Simulation summary

r2SCAN+U predicts that MnScO3 (R3, rhombohedral) has a calculated least direct gap of 0.98 eV. DFT-PBE predicts that LiY2SbO6 (P21/c, monoclinic) has a calculated least direct gap of 4.09 eV. DFT-HSE06 predicts that RbTlF4 (P4/mmm) has a calculated least direct gap of 5.41 eV, a density of 4.68 g/cm³ and an energy above competing phases of 76 meV/atom. When RbTlF4 (Pca21) is measured, the density is 5.77 g/cm³ (measured density). DFT-HSE06 predicts that Ca2H(BH4)3 (P1) has a calculated least direct gap of 5.42 eV. HSEsol predicts that AgAlGeTe4 (I-4, tetragonal) has a calculated least direct gap of 1.79 eV, a density of 5.62 g/cm³ and an energy above competing phases of -3 meV/atom. DFT-HSE06 gives Cs2SbCl6 (C2/m, monoclinic) a calculated least direct gap of 0.98 eV. DFT-HSE06 predicts that Sr2GeS4 (P21/m) has a calculated least direct gap of 3.50 eV. DFT-HSE06 predicts that ordered CdTe0.5Se0.5 (R3m, rhombohedral) has a calculated least direct gap of 1.03 eV. PBE0 predicts that SrIBr (P4/nmm) has a calculated least direct gap of 5.45 eV, a density of 4.63 g/cm³ and an energy above competing phases of 43 meV/atom. Experimentally, SrIBr (Pnma) has an optical gap of 5.7 eV (78 K). DFT-HSE06 predicts that Li2ZnF4 (Fd-3m, cubic) has a calculated least direct gap of 7.57 eV. DFT-HSE06 gives Cs2AgSr2I5 (P4/mmm, tetragonal) a calculated least direct gap of 2.39 eV. DFT-HSE06 gives SrCaHf2O6 (Pmc21, orthorhombic) a calculated least direct gap of 6.01 eV. PBE0 predicts that Rb2HgZnF6 (Fm-3m) has a calculated least direct gap of 4.51 eV, a density of 5.60 g/cm³ and an energy above competing phases of -3 meV/atom. r2SCAN+rVV10 predicts that MgRuH8 (I-4, tetragonal) has a calculated least direct gap of 3.50 eV. r2SCAN+U gives Rb2MnBr6 (Fm-3m, cubic) a calculated least direct gap of 0.51 eV. DFT-r2SCAN gives BaV2O6 (C222, orthorhombic) a calculated least direct gap of 3.20 eV. DFT-HSE06 gives Nb3TeI4Br3 (P3m1) a calculated least direct gap of 1.46 eV. r2SCANh gives SrHgO2 (R-3m, rhombohedral) a calculated least direct gap of 4.04 eV, a calculated band gap with spin-orbit coupling of 3.72 eV, a density of 6.61 g/cm³ and an energy above competing phases of -163 meV/atom. r2SCAN+rVV10 gives ThIrI (P-3m1, trigonal) a calculated least direct gap of 0.98 eV. DFT-PBE predicts that Ni3Mn2F10 (C2/m, monoclinic) has a calculated least direct gap of 0.95 eV. DFT-HSE06 gives Cs2Sn2O3 (R-3m, rhombohedral) a calculated least direct gap of 1.58 eV. DFT-HSE06 predicts that Rb2Cd(SeO3)2 (R-3m) has a calculated least direct gap of 5.64 eV, a density of 4.65 g/cm³ and an energy above competing phases of -15 meV/atom. Experiment gives it a band gap of 4.75 eV (powder, UV-vis diffuse reflectance). DFT-HSE06 predicts that Rb2WNF5 (Cm) has a calculated least direct gap of 4.82 eV. DFT-r2SCAN predicts that Ba3EuBr4F4 (P4mm) has a calculated least direct gap of 1.34 eV. r2SCAN0 predicts that Rb2SnF6 (P-3m1, trigonal) has a calculated least direct gap of 9.51 eV, a density of 4.49 g/cm³ and an energy above competing phases of -71 meV/atom. DFT-HSE06 predicts that Cs2HgZnCl6 (Fm-3m, cubic) has a calculated least direct gap of 1.63 eV. DFT-HSE06 predicts that Tl2ZrBr6 (P4/mnc, tetragonal) has a calculated least direct gap of 3.68 eV and a calculated band gap with spin-orbit coupling of 3.48 eV. DFT-PBE predicts that hexagonal KLiSO4 has a calculated least direct gap of 5.41 eV. DFT-HSE06 gives gamma-CuBr (F-43m, cubic) a calculated least direct gap of 2.19 eV. Experimentally, it has a band gap of 3.08 eV (γ, 0 K, direct). DFT-HSE06 gives LiBF4 (Cc, monoclinic) a calculated least direct gap of 10.41 eV. r2SCAN+U gives Cr2F5 (C2/c, monoclinic) a calculated least direct gap of 1.21 eV. DFT-PBE gives Ba2BiI (R-3m, rhombohedral) a calculated least direct gap of 1.05 eV.